PET-OMat-S (machine-learned potential) run on Sc2MnCo3 in P-3m1 finished: shear modulus (VRH average) = 59.04 GPa, Young's modulus (Voigt–Reuss–Hill average) = 152.4 GPa, C11 = 201.2 GPa, C12 = 81.30 GPa, C13 = 80.79 GPa, C33 = 204.2 GPa
EAM (force field) run on Ag1 Cu1 Fe2 Pt6 in Cm, monoclinic finished: shear modulus (VRH average) = 60.58 GPa, Young's modulus (Voigt–Reuss–Hill average) = 166.9 GPa, VRH Poisson's ratio = 0.377, longitudinal wave velocity of the polycrystalline aggregate = 4.189 km s⁻¹, transverse acoustic velocity v_T in polycrystalline form = 1.860 km s⁻¹, elastic Debye temperature θ_D = 260.6 K
CHGNet 0.3.0 (machine-learned potential) run on rock-salt zirconium nitride in Fm-3m, cubic finished: shear modulus (VRH average) = 48.02 GPa, Young's modulus (Voigt–Reuss–Hill average) = 134.3 GPa, C11 = 289.9 GPa, C12 = 185.1 GPa, C44 = 45.30 GPa, VRH Poisson's ratio = 0.398 [experiment: shear modulus 157 GPa (cubic rocksalt), Young's modulus 510 GPa (fcc), C11 471 GPa (rock salt), C12 88 GPa (rock salt), C44 138 GPa (rock salt), Poisson's ratio 0.25]
PET-OMAD-S (machine-learned potential) run on Ag6 As1 Au2 in Immm, orthorhombic finished: shear modulus (VRH average) = 29.69 GPa, Young's modulus (Voigt–Reuss–Hill average) = 82.09 GPa, VRH Poisson's ratio = 0.383, longitudinal wave velocity of the polycrystalline aggregate = 3.579 km s⁻¹, transverse acoustic velocity v_T in polycrystalline form = 1.561 km s⁻¹, elastic Debye temperature θ_D = 204.5 K
PET-OMat-S (machine-learned potential) run on As4 Ge1 In2 Zn1 in I-42m, tetragonal, keeping the ZnIn2SnAs4 lattice finished: shear modulus (VRH average) = 28.46 GPa, Young's modulus (Voigt–Reuss–Hill average) = 69.19 GPa, C11 = 66.47 GPa, C12 = 27.44 GPa, C13 = 27.06 GPa, C33 = 68.62 GPa
MACE-MPA-0 (machine-learned potential) run on ordered Hf0.5Zr0.5PtPd2 in P4/mmm, tetragonal finished: shear modulus (VRH average) = 97.92 GPa, Young's modulus (Voigt–Reuss–Hill average) = 255.0 GPa, C11 = 369.3 GPa, C12 = 128.8 GPa, C13 = 158.9 GPa, C33 = 301.6 GPa
PET-MAD-S 1.6 (machine-learned potential) run on C5 Ti2 W1 Zr2 in R-3m, rhombohedral, R-3m configuration, 25% heteroatomic pairs finished: shear modulus (VRH average) = 165.8 GPa, Young's modulus (Voigt–Reuss–Hill average) = 404.4 GPa, C11 = 456.7 GPa, C12 = 131.8 GPa, C13 = 138.3 GPa, C33 = 433.3 GPa
MACE-MPA-0 (machine-learned potential) run on In3P2As in I-4m2 finished: shear modulus (VRH average) = 26.14 GPa, Young's modulus (Voigt–Reuss–Hill average) = 69.01 GPa, C11 = 104.9 GPa, C12 = 33.52 GPa, C13 = 52.73 GPa, C33 = 86.80 GPa
PET-OMAD-S (machine-learned potential) run on CdAl4Sb4Te in R3m finished: shear modulus (VRH average) = 26.20 GPa, Young's modulus (Voigt–Reuss–Hill average) = 66.84 GPa, C11 = 89.07 GPa, C12 = 31.41 GPa, C13 = 27.66 GPa, C33 = 94.85 GPa
PET-OMat-S (machine-learned potential) run on Fe2 La1 Mg1 Sb2 in P-3m1, trigonal finished: shear modulus (VRH average) = 38.85 GPa, Young's modulus (Voigt–Reuss–Hill average) = 99.94 GPa, C11 = 152.2 GPa, C12 = 43.16 GPa, C13 = 49.70 GPa, C33 = 116.2 GPa
PET-OMAD-S (machine-learned potential) run on Ca2 Se3 in P-1, triclinic finished: shear modulus (VRH average) = 19.67 GPa, Young's modulus (Voigt–Reuss–Hill average) = 51.49 GPa, VRH Poisson's ratio = 0.309, longitudinal wave velocity of the polycrystalline aggregate = 4.153 km s⁻¹, transverse acoustic velocity v_T in polycrystalline form = 2.184 km s⁻¹, elastic Debye temperature θ_D = 246.9 K
PET-OMat-S (machine-learned potential) run on Ni3 Pt1 Ta8 in I4_122, tetragonal finished: shear modulus (VRH average) = 79.02 GPa, Young's modulus (Voigt–Reuss–Hill average) = 210.9 GPa, highest zone-center phonon frequency of the computed cell = 329.9 cm-1, energy difference ΔE with respect to the P422 ordered configuration = 2.256 meV per atom, VRH Poisson's ratio = 0.334, longitudinal wave velocity of the polycrystalline aggregate = 4.519 km s⁻¹
MACE-MPA-0 (machine-learned potential) run on Ti3MoRu3Co in P4mm finished: shear modulus (VRH average) = 81.89 GPa, Young's modulus (Voigt–Reuss–Hill average) = 219.7 GPa, C11 = 357.5 GPa, C12 = 141.9 GPa, C13 = 186.7 GPa, C33 = 335.2 GPa
SevenNet-0 (machine-learned potential) run on Hf3Mo2C3N2 in I4/mmm finished: shear modulus (VRH average) = 72.89 GPa, Young's modulus (Voigt–Reuss–Hill average) = 199.2 GPa, C11 = 399.9 GPa, C12 = 251.7 GPa, C13 = 177.2 GPa, C33 = 289.9 GPa
SevenNet-l3i5 (machine-learned potential) run on Cu1 S2 Zn1 in P3m1, trigonal finished: shear modulus (VRH average) = 19.07 GPa, Young's modulus (Voigt–Reuss–Hill average) = 52.80 GPa, C11 = 101.7 GPa, C12 = 65.31 GPa, C13 = 58.85 GPa, C33 = 117.3 GPa
SevenNet-l3i5 (machine-learned potential) run on Al1 Ca8 Cd1 Hg6 in Cmmm, orthorhombic finished: shear modulus (VRH average) = 15.98 GPa, Young's modulus (Voigt–Reuss–Hill average) = 41.75 GPa, VRH Poisson's ratio = 0.306, longitudinal wave velocity of the polycrystalline aggregate = 3.014 km s⁻¹, transverse acoustic velocity v_T in polycrystalline form = 1.593 km s⁻¹, elastic Debye temperature θ_D = 175.8 K
PET-OMat-S (machine-learned potential) run on Si1 Ta1 V1 in P-62m, hexagonal finished: shear modulus (VRH average) = 99.12 GPa, Young's modulus (Voigt–Reuss–Hill average) = 254.2 GPa, C11 = 329.4 GPa, C12 = 111.7 GPa, C13 = 159.1 GPa, C33 = 240.7 GPa
PET-MAD-S 1.6 (machine-learned potential) run on Al1 As2 B4 Sb3 in R3m, rhombohedral finished: shear modulus (VRH average) = 58.89 GPa, Young's modulus (Voigt–Reuss–Hill average) = 145.7 GPa, C11 = 163.6 GPa, C12 = 37.57 GPa, C13 = 57.98 GPa, C33 = 208.8 GPa
PET-OMat-S (machine-learned potential) run on Co7 Rh2 Ru3 in P3m1, trigonal finished: shear modulus (VRH average) = 112.6 GPa, Young's modulus (Voigt–Reuss–Hill average) = 281.9 GPa, C11 = 357.1 GPa, C12 = 116.9 GPa, C13 = 98.89 GPa, C33 = 361.6 GPa
MACE-MPA-0 (machine-learned potential) run on Mn1 V4 in R-3m, rhombohedral finished: shear modulus (VRH average) = 70.26 GPa, Young's modulus (Voigt–Reuss–Hill average) = 189.2 GPa, C11 = 292.5 GPa, C12 = 152.9 GPa, C13 = 165.4 GPa, C33 = 291.5 GPa
PET-MAD-S 1.6 (machine-learned potential) run on TaNb3C4 in Pm-3m finished: shear modulus (VRH average) = 123.7 GPa, Young's modulus (Voigt–Reuss–Hill average) = 312.9 GPa, C11 = 539.4 GPa, C12 = 62.45 GPa, C44 = 77.16 GPa, VRH Poisson's ratio = 0.265
MACE-MPA-0 (machine-learned potential) run on Co4 Ir3 Pt1 in P4mm, tetragonal finished: shear modulus (VRH average) = 124.4 GPa, Young's modulus (Voigt–Reuss–Hill average) = 323.5 GPa, C11 = 482.0 GPa, C12 = 133.7 GPa, C13 = 216.0 GPa, C33 = 344.7 GPa
SevenNet-l3i5 (machine-learned potential) run on C5 Si3 Ta1 Zr1 in Cm, monoclinic finished: shear modulus (VRH average) = 46.54 GPa, Young's modulus (Voigt–Reuss–Hill average) = 127.2 GPa, VRH Poisson's ratio = 0.367, longitudinal wave velocity of the polycrystalline aggregate = 6.261 km s⁻¹, transverse acoustic velocity v_T in polycrystalline form = 2.873 km s⁻¹, elastic Debye temperature θ_D = 417.9 K
PET-OMat-S (machine-learned potential) run on Co7 W1 in Fm-3m, cubic finished: shear modulus (VRH average) = 104.2 GPa, Young's modulus (Voigt–Reuss–Hill average) = 263.6 GPa, C11 = 262.9 GPa, C12 = 149.0 GPa, C44 = 156.0 GPa, VRH Poisson's ratio = 0.265
Stillinger-Weber (force field) run on ordered ZnS0.75Te0.125Se0.125 in Pm, monoclinic finished: shear modulus (VRH average) = 31.83 GPa, Young's modulus (Voigt–Reuss–Hill average) = 85.41 GPa, VRH Poisson's ratio = 0.342, longitudinal wave velocity of the polycrystalline aggregate = 5.435 km s⁻¹, transverse acoustic velocity v_T in polycrystalline form = 2.666 km s⁻¹, elastic Debye temperature θ_D = 321.2 K
rev-vdW-DF2 run on niobium phosphide in I4_1md, tetragonal finished: shear modulus (VRH average) = 109.5 GPa, Young's modulus (Voigt–Reuss–Hill average) = 275.2 GPa, C11 = 329.0 GPa, C12 = 149.0 GPa, C13 = 123.9 GPa, C33 = 264.7 GPa [experiment: C11 350 GPa (tetragonal non-centrosymmetric, single crystal, 77 K, ultrasound pulse-echo), C33 270 GPa (tetragonal non-centrosymmetric, single crystal, 77 K, ultrasound pulse-echo)]
SevenNet-0+D3(BJ) (machine-learned potential) run on Cu1 La3 O6 in P2/m, monoclinic finished: shear modulus (VRH average) = 44.59 GPa, Young's modulus (Voigt–Reuss–Hill average) = 118.5 GPa, VRH Poisson's ratio = 0.329, longitudinal wave velocity of the polycrystalline aggregate = 5.181 km s⁻¹, transverse acoustic velocity v_T in polycrystalline form = 2.616 km s⁻¹, elastic Debye temperature θ_D = 356.6 K
SevenNet-l3i5 (machine-learned potential) run on Co1 Ni3 Ru6 in P4mm, tetragonal finished: shear modulus (VRH average) = 82.42 GPa, Young's modulus (Voigt–Reuss–Hill average) = 221.3 GPa, C11 = 394.6 GPa, C12 = 151.7 GPa, C13 = 186.2 GPa, C33 = 287.6 GPa
PBEsol run on Sr2WInO6 in Fm-3m finished: shear modulus (VRH average) = 61.97 GPa, Young's modulus (Voigt–Reuss–Hill average) = 165.2 GPa, C11 = 291.1 GPa, C12 = 101.1 GPa, C44 = 46.25 GPa, VRH Poisson's ratio = 0.333
r2SCAN run on Br6 Ce1 Cs2 in P-3m1, trigonal finished: shear modulus (VRH average) = 5.87 GPa, Young's modulus (Voigt–Reuss–Hill average) = 15.24 GPa, C11 = 24.56 GPa, C12 = 9.14 GPa, C13 = 6.76 GPa
HISS run on Ag2 Sr1 Te2 in P-3m1, trigonal (remark: doubtful: the cell is unstable against strain in DFT) finished: shear modulus (VRH average) = 11.56 GPa, Young's modulus (Voigt–Reuss–Hill average) = 31.76 GPa, C11 = 69.47 GPa, C12 = 29.90 GPa, C13 = 28.32 GPa, C33 = 67.08 GPa
PBEsol run on C4 Ga4 Si1 in P6_3mc, hexagonal finished: shear modulus (VRH average) = 115.6 GPa, Young's modulus (Voigt–Reuss–Hill average) = 279.0 GPa, C11 = 358.4 GPa, C12 = 111.0 GPa, C13 = 53.69 GPa